| compound | space group | case | theory | remark | result | lab value |
|---|---|---|---|---|---|---|
| ZnTiCl6 | R-3 | - | GGA-PBE | doubtful: it includes the strain energy of another functional's geometry | E_f -1.32 eV per atom | - |
| FeI3 | #193 | - | SevenNet-0 (machine-learned potential) | doubtful: it includes the strain energy of another functional's geometry | E_f -0.21 eV per atom | - |
| Er2CoSi2 | #12 | - | GGA-PBE | 4f levels left out | calculated E_CBM − E_VBM over the mesh k-points only (may exceed the true Eg, taken as 0 if below 0.1 eV) 0.00 eV | - |
| BiSb3S6 | - | nanosheet | PW91 | - | CBM depth below vacuum 5.19 eV | - |
| ordered In0.75Ga0.25Se | - | nanosheet | HSE06@PBE | - | calculated energy gap 2.41 eV | - |
| La2O3 | #191 | started as P321 | GGA-PBE | - | calculated direct gap Eg,dir 2.069 eV | La2O3 (C-form, Ia-3): optical gap = 5.6 eV (film, onset of strong absorption, UV absorption edge) |
| La2YAl3O9 | #65 | at 6 GPa | PET-OMat-S (machine-learned potential) | - | cell volume per atom 10.5 A^3/atom | - |
| BiScO3 | #160 | at 2.5 GPa | PET-OMat-S (machine-learned potential) | - | cell volume per atom 14.7 A^3/atom | BiScO3 (C2) at ambient pressure: volume = 13.73 Å³/atom (diffraction) |
| 12R-Cs2NaCrF6 | - | - | PBE+U | - | magnetic moment per atom 0.30 μ_B/atom | - |
| TiTaGe2 | #25 | - | PET-OMAD-S (machine-learned potential) | - | lowest optical phonon frequency at Γ (imaginary shown as negative) 87.61 cm-1 | - |
| RbSrLaTeO6 | F-43m | at 4.5 GPa | GGA-PBE | - | calculated energy gap 3.39 eV | - |
| ordered Ga0.5Al1.5O3 | #148 | - | r2SCAN+D3(BJ) | - | calculated direct gap Eg,dir 5.807 eV | Ga0.5Al1.5O3 (alloy, R-3c): band gap = 7.88 eV (film, XPS energy-loss onset) |
| ordered Si0.5Sn0.5 | #8 | - | PET-OMat-S (machine-learned potential) | - | cell volume per atom 27.5 A^3/atom | - |
| LiC | #71 | +3% uniaxial strain along [001] | PET-MAD-S 1.6 (machine-learned potential) | - | cell volume per atom 12.0 A^3/atom | unstrained LiC (Immm): volume = 11.99 Å³/atom (diffraction) |
| BaPbTi2O6 | #123 | - | SCAN | - | calculated direct gap Eg,dir 2.362 eV | - |
| ZnSnN2 | #166 | on the lattice of ZnGeN2 | HSE06@PBE | - | calculated energy gap 2.78 eV | - |
| In2NAs | #156 | - | CHGNet 0.3.0 (machine-learned potential) | doubtful: it relaxed to a cell whose proportions differ from the given one's by over 8%; without LO-TO splitting | maximum zone-center phonon frequency (no LO-TO splitting) 272 cm-1 | - |
| PbSi3CGe3 | #160 | at 6 GPa | GGA-PBE | - | cell volume per atom 19.2 A^3/atom | - |
| Ge2NPO | #9 | - | GGA-PBEsol | - | cell volume per atom 16.4 A^3/atom | - |
| ordered Ga0.75Al0.25N | #156 | - | GGA-PBEsol | - | lattice parameter a 3.164 angstrom; unit-cell parameter c 10.28 angstrom; density 5.445 g/cm3; mean nearest-neighbor separation 1.924 angstrom | - |
| CuMg4As3 | P-6m2 | - | GGA-PBE | - | E_f -0.21 eV per atom | - |
| LaYO3 | #156 | -1.5% biaxial strain in the (10-10) plane | r²SCAN | without LO-TO splitting | maximum zone-center phonon frequency (no LO-TO splitting) 500 cm-1 | - |
| zinc-blende BP | F-43m | - | PBE+D3 | - | cell volume per atom 11.6 A^3/atom | volume = 11.77 Å³/atom (diffraction) |
| MoAs | #109 | +1% biaxial strain in the (001) plane, other dimensions held | GGA-PBEsol | - | mean nearest-neighbor separation 2.555 angstrom; shortest bond length from Mo to its first coordination sphere 2.555 angstrom; d_max from Mo to its first coordination shell 2.563 angstrom | - |
| ReCoP | #62 | +3.38% shear strain between [010] and [100] | GGA-PBE | - | density of states within about 0.4 eV of the Fermi energy 0.804 states/eV per atom; E_strain 3.958 meV/atom; τ_shear 3.242 GPa | - |
| FePtB | Ima2 | - | DFT-LDA | - | density of states within about 0.2 eV of the Fermi energy 0.780 states/eV per atom; spin polarisation near the Fermi level -45.65 %; maximum site-projected spin moment 2.056 Bohr magnetons | - |
| Cd6S3SeTe2 | #156 | - | HSE | - | calculated direct gap Eg,dir 0.860 eV | - |
| Y2Sc2InGa2N7 | Imm2 | +2% biaxial strain in the (010) plane, other dimensions held | r²SCAN | - | orientationally averaged effective hole mass (harmonic average) 0.449 m0; mean biaxial stress (tension positive) 8.438 GPa | - |
| inverse trirutile Fe2TeO6 | - | spins alternating (100) planes | r2SCAN+rVV10 | - | maximum site-projected spin moment 3.866 Bohr magnetons | Fe2TeO6 (P42/mnm): ordered moment = 4.19 μB (for Fe, 4.2 K) |
| MoN | #194 | - | DFT-LDA | doubtful: it includes the strain energy of another functional's geometry | E_f -0.85 eV per atom | MoN (phase not stated): formation enthalpy = -0.363 eV/atom |
| A15 Nb3Ga | #223 | - | GGA-PBEsol | - | cell volume per atom 16.8 A^3/atom | volume = 17.21 Å³/atom (diffraction) |
| WSeTe | #187 | +3% biaxial strain in the (0001) plane, other dimensions held | PBE+D3(BJ) | - | calculated energy gap 0.37 eV | - |